Formula  Space group  experiment  Theory  Bulk modulus B_0 [GPa]
Na2TlSbTe4  I-42m  -  r2SCAN+rVV10  20
V11Ga5  I422  -  DFT-PBE  160
Zr2Ir2Sn  P4/mbm  -  DFT (r2SCAN)  172
zircon-type ScPO4  I41/amd  -  DFT (r2SCAN)  171
Ca2GdMg2  I4/mmm  -  DFT-PBE  26
NaAg2AlF6  Fm-3m  -  DFT (r2SCAN)  72
AgBiOBr2  P21/m  -  r2SCAN+rVV10  44
NbVW2  Fm-3m  -  DFT (r2SCAN)  248
Gd2Pt  Pnma  -  DFT (r2SCAN)  71
Li4Mo3O8  R3m  -  DFT (r2SCAN)  141
KFeS2  C2/c  -  DFT (r2SCAN)  21
perovskite LaWN3  -  -  DFT (r2SCAN)  182
Zr5Os4Cu  P4/nmm  -  DFT (r2SCAN)  199
K4NiPdC4  P-3m1  -  r2SCAN+rVV10  40
HfZrCuP2  P-3m1  -  DFT (r2SCAN)  153
CaYAu2Si2  P-6m2  -  DFT (r2SCAN)  66
ScPb2  Cmcm  -  DFT (r2SCAN)  60
RbBSe3  P21/c  -  r2SCAN+rVV10  19
TiPd2Cd  Fm-3m  -  DFT (r2SCAN)  154
KNbV2O8  Pnma  -  r2SCAN+rVV10  74
SmNi2Zn  Pmma  -  DFT-PBE  86
B3 BeSe  -  bulk modulus = 92 GPa (zincblende)  DFT (r2SCAN)  80
Cu2MnGeTe4  I-4  -  DFT (r2SCAN)  51
CsLiHg2Br6  P1  -  r2SCAN+rVV10  15
ScCoAl5  P4/mmm  -  DFT (r2SCAN)  109
ScNi  Pm-3m  -  DFT (r2SCAN)  117
Ti4GeSiC2  P-6m2  -  DFT (r2SCAN)  170
In2Po2Te  Imm2  -  r2SCAN+rVV10  26
ScBe2  Fd-3m  -  DFT-PBE  91
ScRuB4  Cmmm  -  DFT-PBE  236
C15 ZrMo2  Fd-3m  bulk modulus = 200.4 GPa  DFT-PBE  189
perovskite SrFeO3  -  bulk modulus = 146 GPa  r2SCAN+U  165